{"formula": "LiWO3(OH)·H2O", "sg": "No. 4", "xc": "HSE06", "calculated bandgap energy [eV]": 3.74}
{"formula": "Zn2Ta", "sg": "No. 227", "xc": "PBEsol, Reuss's bound at 300 K", "Reuss-averaged bulk modulus at 300 K (PBEsol) [GPa]": 164.1}
{"formula": "Na4WMo3O14", "sg": "Cmc21", "xc": "r2SCAN+rVV10", "volume [Å3/atom]": 14.0}
{"formula": "Li4Ba3Si2N6", "sg": "C2/m", "xc": "r²SCAN", "theoretical density [g/cm^3]": 4.79, "energy relative to the most stable decomposition products [meV per atom]": 20, "cohesion energy [eV/atom]": 4.34}
{"formula": "Mg3La2P4", "sg": "No. 194", "xc": "r²SCAN", "net magnetic moment μ [μB per atom]": 0.00}
{"formula": "MoCs2O4", "sg": "No. 62", "lab value": "volume = 23.15 Å³/atom (diffraction)", "xc": "r²SCAN", "volume [Å3/atom]": 27.1}
{"formula": "Ga2MgSc2", "sg": "No. 127", "xc": "r2SCAN, for the best-conducting or the mean polarisation", "remark": "above a zero of ε1 at 1.86 eV that is too damped to count", "energy ħω_pl of the lowest plasma resonance (highest-conductivity or mean polarisation) [eV]": 13.91}
{"formula": "Os2La2I", "sg": "No. 194", "xc": "r2SCAN+rVV10", "transport spin polarisation P_t (negative for minority spin) [%]": 0.0, "root-mean-square Fermi speed ⟨v_F²⟩^(1/2) [10⁵ m/s]": 1.91, "smallest principal plasma frequency [eV]": 1.36, "bulk resistivity times mean free path, ρ_0λ [10⁻¹⁶ Ω m²]": 23.9, "resistivity × electron MFP, best axis [10⁻¹⁶ Ω m²]": 19.3, "ρλ along the worst axis [10⁻¹⁶ Ω m²]": 45.7}
{"formula": "RhNaCsH5", "sg": "No. 40", "xc": "r²SCAN", "theoretical density [g/cm^3]": 3.04, "cohesion energy [eV/atom]": 2.69}
{"formula": "ZrTe2I2", "sg": "No. 12", "xc": "r2SCAN+rVV10", "m_e* [m0]": 0.47}
{"formula": "FeLaO4", "sg": "No. 141", "xc": "r2SCAN+U", "m_e* [m0]": 2.32}
{"formula": "Al2CaS4", "sg": "No. 82", "xc": "PBEsol, for one domain at 0 K", "magnitude of d_33 along [001] [pC/N]": 0.0}
{"formula": "LiNaSi2C4", "sg": "No. 156", "xc": "r2SCAN+rVV10", "net magnetic moment μ [μB per atom]": 0.00}
{"formula": "AgMgLa", "sg": "No. 189", "xc": "isotropic Eliashberg theory in PBEsol", "superconducting transition temperature from isotropic Eliashberg theory [K]": 1.6}
{"formula": "Sn4BaTe5", "sg": "No. 71", "case": "temperature: 300", "xc": "PET-OMAD, anharmonic (SCPH) (on a structure that the potential relaxed and DFT didn't)", "lowest static phonon frequency in the supercell at 300 K (SCPH, machine-learned potential) [cm-1]": 6, "static frequency of the softest cell-doubling mode at 300 K (SCPH, machine-learned potential) [cm-1]": 9, "static frequency of the lowest Γ-point optical phonon, if polar, at 300 K from SCPH with a machine-learned potential [cm-1]": 13, "anharmonicity measure σ^A at 300 K (SCPH, MLIP)": 0.37, "vibrational free energy at 300 K from SCPH with a machine-learned potential [meV per atom]": -83.9}
{"formula": "TcReMo2", "sg": "No. 131", "xc": "PBEsol with the coupling to phonons", "γ [mJ/(mol K²)]": 22.45}
{"formula": "MoSc2O6", "sg": "No. 149", "xc": "r2SCAN+rVV10", "energy relative to the most stable decomposition products [meV per atom]": 64}
{"formula": "Li2SbAsTe4", "sg": "R-3m", "xc": "r2SCAN+rVV10", "lowest zone-center optical phonon frequency [cm-1]": -48, "highest optical phonon frequency for q → 0 including the nonanalytic term [cm-1]": 283}
{"formula": "In3ICl2", "sg": "No. 11", "xc": "r2SCAN+rVV10, averaged at 300 K", "average effective mass of holes [m0]": 0.32}
{"formula": "AlNi4B4", "sg": "No. 71", "xc": "PBEsol, at 300 K with vibrations", "V(300 K) from PBEsol including phonons [Å3/atom]": 8.66}
{"formula": "Ag3TeI", "sg": "No. 146", "xc": "r2SCAN+rVV10", "net magnetic moment μ [μB per atom]": 0.00}
{"formula": "YZn5", "sg": "P6/mmm", "xc": "linear response in PBEsol", "dimensionless e-ph coupling constant": 0.42}
{"formula": "Nb7Ru", "sg": "Im-3m", "xc": "anisotropic Eliashberg theory in PBEsol", "superconducting critical temperature T_c (anisotropic Migdal–Eliashberg) [K]": 3.2}
{"formula": "NaGaCr2O8", "sg": "C2/m", "xc": "HSE06", "calculated bandgap energy [eV]": 3.61}
{"formula": "K2Se3", "sg": "Cmc21", "xc": "HSE06", "calculated bandgap energy [eV]": 1.50}
{"formula": "CsScHf2O6", "sg": "Imm2", "case": "temperature: 300", "xc": "Boltzmann equation in r2SCAN", "avg. lattice thermal conductivity (LTC) at 300 K with the r2SCAN meta-GGA [W/(m·K)]": 3.91, "lowest principal lattice thermal conductivity at 300 K from the phonon Boltzmann equation with r2SCAN force constants [W/(m·K)]": 0.65, "lattice thermal conductivity anisotropy ratio κ_max/κ_min at 300 K (BTE, r2SCAN)": 8.80, "mean ratio of phonon line width to phonon frequency at 300 K (DFT-BTE, r2SCAN) [%]": 1.8, "r2SCAN BTE coherent share of κ_lat at 300 K [%]": 7}
{"formula": "NiAs-type TiS", "lab value": "formation enthalpy = -269.8 kJ/mol, or -1.398 eV/atom (thermochemical tables of Kubaschewski et al.)", "xc": "r²SCAN", "formation energy per atom [eV/atom]": -1.59}
{"formula": "InRbSi2S6", "sg": "No. 1", "xc": "HSE06", "calculated E_g^dir [eV]": 4.14}
{"formula": "Cu3K2S3", "sg": "No. 189", "xc": "r²SCAN", "net magnetic moment μ [μB per atom]": 0.00}
{"formula": "BiLiSe2", "sg": "No. 156", "xc": "r²SCAN", "formation energy per atom [eV/atom]": -0.81}
{"formula": "Sc5Ge3", "sg": "No. 193", "xc": "r2SCAN, from the Fermi surface", "mean plasma energy ħω_p [eV]": 1.70}
{"formula": "GeI3F", "sg": "No. 160", "xc": "r2SCAN+rVV10", "remark": "without LO-TO splitting", "maximum zone-center phonon frequency (no LO-TO splitting) [cm-1]": 638}